Calculations on Sc4Mn4Pb3Si (I4mm) with DFT (r2SCAN) yield a density of 6.993 g/cm³, a mean distance to the nearest neighbour of 2.811 Å, a lattice constant a of 5.838 Å, a lattice constant c of 14.62 Å, a mean distance from Pb to its 9 nearest neighbours of 2.925 Å and a mean distance from Si to its 9 nearest neighbours of 2.829 Å. Calculations on C substituting for Si in Ge5Si (R32) (1 in 8) with DFT (r2SCAN) yield a substitution energy of 2.00 eV. Calculations on a Pb dopant on a Mg site in AgAu₉Mg₂ (P4/mmm, #123) (1 out of 4) with r2SCAN+rVV10 yield a density of states within about 0.4 eV of the Fermi level of 0.295 states/eV per atom. Calculations on a Pb dopant on an Al site in AlTi₂C MAX phase (dopant: Pb, 5.56%) with TM yield a density of states within about 0.4 eV of the Fermi level of 0.392 states/eV per atom. With HISS, we obtain for an Ir dopant on a Sn site in A15 SnTa₃ (1 out of 8) a density of states within about 0.4 eV of the Fermi level of 0.678 states/eV per atom. Calculations on AlNi₄ (I4/m, #87) with DFT (PBEsol) (remark: without LO-TO splitting) yield a highest zone-center phonon of 335 cm⁻¹. With rSCAN, we obtain for ordered Li₂Sn₀.₅Si₀.₅S₃ (P1, #1) (remark: doubtful: it includes the strain energy of another functional's geometry) an energy of mixing from Li2SiS3 and Li2SnS3 in the Cc structure of 2.876 meV/atom. Calculations on the IrMg₃Ca₂ (10-10) surface (P6₃/mmc, #194) (t_film = 15.3 Å) with vdW-DF-cx (remark: doubtful: it includes the strain energy of another functional's geometry) yield a surface energy of 0.98 J/m². With DFT (PBEsol), we obtain for ordered Ag₂Te₀.₅S₂.₅ (I4/m, #87) a reflectance at 589 nm of 50.89 %, a refractive index at 589 nm of 3.019, an extinction coefficient at 589 nm of 2.905, a refractive index at 193 nm of 1.343 and an extinction coefficient at 193 nm of 1.709. With optB88-vdW, we obtain for the Pd₂B (010) surface (Pnnm, #58) (t_film = 5.1 Å) a work function of 4.77 eV. With r2SCAN+SOC, we obtain for a neutral Ag antisite on the In site in In₃AgAuPtY₃ (P3, #143) (27-site supercell) (remark: doubtful) a density of states within about 0.4 eV of the Fermi level of 0.439 states/eV per atom. With hybrid DFT (HSE06), we obtain for a neutral Pd antisite on the Zr site in PdPtZrMg (F-43m, #216) (relative to the pure elements, supercell of 32 atoms) (remark: doubtful: it includes the strain energy of another functional's geometry) a formation energy of 1.09 eV. Calculations on the MnW₃V₄ (110) surface (P4/mmm, #123) (t_film = 8.5 Å) with hybrid DFT (HSE06) yield a density of states within about 0.2 eV of the Fermi level of 0.580 states/eV per atom. With DFT (r2SCAN), we obtain for ordered Hf₀.₅Zr₀.₅Ta₂MoC₃ (Pm, #6) a mean distance from Hf to its 6 nearest neighbours of 2.283 Å and a mean distance from Zr to its 6 nearest neighbours of 2.298 Å. With DFT (r2SCAN), we obtain for Zn substituting for Pt in A15 Nb3Pt (Pm-3n) (1 in 8) a lattice constant a of 5.168 Å, a mean distance from the doped site to its 12 nearest neighbours of 2.857 Å and a change in volume per atom of -0.170 %. Calculations on MnCu₂SiS₄ (I-42m, #121) with DFT (PBEsol) yield an electron effective mass of 1.65 electron masses. With hybrid DFT (HSE06), we obtain for a neutral vacant Mo site in Al₆MoZr (P4/mmm, #123) (32-site supercell) a density of states within about 0.4 eV of the Fermi level of 0.193 states/eV per atom. With MACE-MPA-0 (machine-learned potential), we obtain for HfZr3N2 (Amm2) a formation energy of -1.27 eV per atom. With r2SCAN+rVV10, we obtain for a sheet of PtS2Cl2 (C2/m) (4 layers) an electron affinity of 6.18 eV. With hybrid DFT (HSE06), we obtain for ordered YSc₀.₅In₀.₅N₂ (Pmm2, #25) a calculated widest gap near the Fermi level of 1.613 eV and a calculated gap between filled and empty levels of 1.613 eV. In experiments on W0.5Mo0.5SSe (alloy, P63/mmc), the optical gap is 1.74 eV (nanostructure, UV-Vis absorbance). Calculations on a sheet of ordered W₀.₅Mo₀.₅SSe (Pmc2₁, #26) (2-layer slab) with HSE06+D3(BJ) yield a calculated band gap of 1.79 eV. Calculations on a P dopant on a C site (site 3 of 4) in TiHf₂C₃ (P-3m1, #164) (1 out of 24) with r2SCAN+SOC yield a density of states within about 0.4 eV of the Fermi level of 0.141 states/eV per atom. With PET-OMat-S (machine-learned potential), we obtain for RhIr₂Fe (I-4m2, #119) a bulk modulus of 211 GPa. Calculations on a neutral vacant In site in ordered In₀.₅Ga₁.₅NAs (P3m1, #156) (32-site supercell) with DFT (r2SCAN) yield a mean outward shift of the defect site's first shell of neighbours of -0.407 Å and a largest shift of a host atom of 0.520 Å. With DFT (PBEsol), we obtain for a neutral Zn vacancy in SrZn2InGa (I4mm) (25-atom cell) a density of states within about 0.4 eV of the Fermi level of 0.405 states/eV per atom. With hybrid DFT (HSE06), we obtain for a neutral vacant In site in B1 indium arsenide (32-atom cell, As-rich growth conditions) (remark: doubtful: it includes the strain energy of another functional's geometry) a formation energy of 1.56 eV. With DFT (PBEsol), we obtain for V substituting for Ti in TiNbSi2As2 (P4mm) (1 in 4) a substitution energy of 0.72 eV. Calculations on a sheet of InSnTe (R-3m) (2 layers) with HSE06+D3(BJ) yield an electron affinity of 4.36 eV. With LDA+U, we obtain for ordered KNa₀.₅Li₁.₅NiO₂ (C222, #21) (remark: doubtful: it includes the strain energy of another functional's geometry) an energy of mixing from KNa2NiO2 and KLi2NiO2 in the I4/mmm structure of -122.1 meV/atom. With DFT (PBEsol), we obtain for NiPt₂ (I4₁/amd, #141) a formation energy of -0.05 eV per atom. Calculations on a neutral Ni-on-As antisite in NiAsS (P213) (24-atom cell, from the pure elements) with DFT (PBEsol) yield a formation energy of 1.76 eV. As measured, undoped Bi4Pt3Ce3 (Y3Au3Sb4 type, I-43d) has a band gap of 0.01 eV (small hybridization gap). With hybrid DFT (HSE06), we obtain for a Pb dopant on a Bi site in Bi₄Pt₃Ce₃ (I-43d, #220) (1 out of 16) a calculated widest gap near the Fermi level of 0.570 eV and a calculated gap between filled and empty levels of 0.000 eV.